DFT results

[r2SCAN+rVV10, harmonic] Ba2CaBr6 (space group P-62m, no. 189): lowest optical phonon at Γ (negative if imaginary) by r2SCAN = 62 cm⁻¹, highest phonon at Γ without the LO shift by r2SCAN = 154 cm⁻¹, lowest phonon among the waves that double the cell (negative if imaginary) by r2SCAN = 6 cm⁻¹, most imaginary phonon (negative, or 0 if there is none) by r2SCAN = 0 cm⁻¹, top of the phonon spectrum by r2SCAN = 200 cm⁻¹, mean phonon frequency by r2SCAN = 97 cm⁻¹
[r2SCAN] RbNa5B6O12 (space group C2, no. 5): energy of formation = -2.4 eV per atom
[PBEsol] La7RuPt2 (space group Cmc21, no. 36): net moment = 0.0 μB per atom
[HSE06] copper(I) iodide (space group R-3m, no. 166): computed least direct gap = 2.20 eV [lab value: CuI (zincblende, F-43m): band gap 3.12 eV (4 K, exciton absorption series)]
[a fit to the RPA's screening (on r2SCAN's bands)] α-Hg3S2Cl2 (space group I213, no. 199): inverse range of the screening = 1.25 Å⁻¹
[r2SCAN+rVV10] Li4UO5 (space group I4/m, no. 87) (remark: without LO-TO splitting): top optical phonon = 719 cm⁻¹
[r2SCAN+rVV10] PoSe2 (space group R-3m, no. 166): energy of formation = -0.1 eV per atom
[Boltzmann equation in r2SCAN] K2ZnTe2 (space group Ibam), temperature: 300: mean lattice thermal conductivity at 300 K by the Boltzmann equation in r2SCAN = 0.96 W/(m K), lattice thermal conductivity in its worst direction at 300 K by the Boltzmann equation in r2SCAN = 0.67 W/(m K), ratio of the best direction's lattice thermal conductivity to the worst's at 300 K by the Boltzmann equation in r2SCAN = 2.09, mean width of the phonons, as a share of their frequency, in r2SCAN at 300 K = 3.5 %, share of the lattice thermal conductivity that is tunnelling between modes in r2SCAN at 300 K = 9 %
[r2SCAN] CaScTcH6 (space group F-43m): computed band gap = 2.1 eV
[r2SCAN+rVV10] germanium arsenide (space group R3m, no. 160): density = 5.08 g/cm³, energy above competing phases = 20 meV/atom, cohesive energy = 3.60 eV/atom [lab value: GeAs (tetragonal high-pressure phase (distorted NaCl), quenched, I4mm): density 6.1 g/cm³ (X-ray density)]
[HSE06] Ag3TeI (space group Pmm2, no. 25): computed least direct gap = 1.05 eV
[DD-RSH-CAM] magnesite (magnesium carbonate): computed band gap = 10.2 eV
[r2SCAN] tetragonal strontium disilicide: density = 3.49 g/cm³, energy above competing phases = 11 meV/atom, cohesive energy = 4.12 eV/atom, states at Fermi level = 0.28 per eV per atom [lab value: density 3.51 g/cm³ (α-ThSi2 type, high-pressure high-temperature synthesised form, X-ray diffraction)]
[PBE against the same structure] AlAsO4 (space group Cmmm), compare: structure: energy in PBE above the lower structure in its try's report = 60 meV per atom
[r2SCAN] La2RuH6 (space group Fm-3m, no. 225) (remark: the magnetic order is undecided): net moment = 0.1 μB per atom
[r2SCAN] HfPd3 (space group Pm-3m, no. 221): volume = 16 Å³ per atom [lab value: HfPd3 (P63/mmc): volume 15.57 Å³/atom (diffraction)]
[anisotropic Eliashberg theory in PBEsol] RaPd2P (space group P4/nmm): superconducting temperature by anisotropic Eliashberg theory = 1.4 K
[r2SCAN+rVV10] CaAc2Te7 (space group Cmmm, no. 65): width of the clear window above the lowest plasmon = 0.00 eV, width of the hyperbolic range of photon energy = 1.97 eV, chroma C* = 43, lightness L* = 71, redness a* = 16, yellowness b* = 40
[r2SCAN, of the electrons alone] Sn2GeBr6 (space group C2/m, no. 12): birefringence = 0.270, refractive index = 2.467
[r2SCAN+rVV10] Tl2ICl (space group Fm-3m): energy of formation = -0.9 eV per atom
[r2SCAN] Hf2SiAs3 (space group P-4m2, no. 115): lowest plasma frequency of any direction = 1.95 eV, highest plasma frequency of any direction = 4.54 eV, root-mean-square Fermi velocity = 6.18 10⁵ m/s, resistivity times mean free path = 22.5 10⁻¹⁶ Ω m², resistivity times mean free path, along the best axis = 16.9 10⁻¹⁶ Ω m², resistivity times mean free path, along the worst axis = 68.6 10⁻¹⁶ Ω m²
[r2SCAN+rVV10] cubic CsSnBr3 (space group Pm-3m): electron mass in the lightest direction = 0.26 mₑ, electron mass in the heaviest direction = 0.26 mₑ, mean mass of the heavier carrier = 0.26 mₑ
[the Bethe-Salpeter equation (on r2SCAN's bands)] SiB3N3H4 (space group P21/c, no. 14): height of the lowest singlet exciton above the lowest triplet = 109.3 meV, binding energy of the lowest singlet exciton by the Bethe-Salpeter equation = 0.798 eV, height of the first bright exciton above the lowest singlet = 39 meV, separation of the lowest singlet from the first that isn't dark = 39 meV
[r2SCAN] Nb5Mo4Pd (space group P4/mmm, no. 123), wavelength: 633, thickness: 10: mean absorption of a small sphere in water from 700 to 1350 nm = 3.0 μm² per μm³, mean ε2 of the transitions between bands from 800 to 2500 nm = 64.2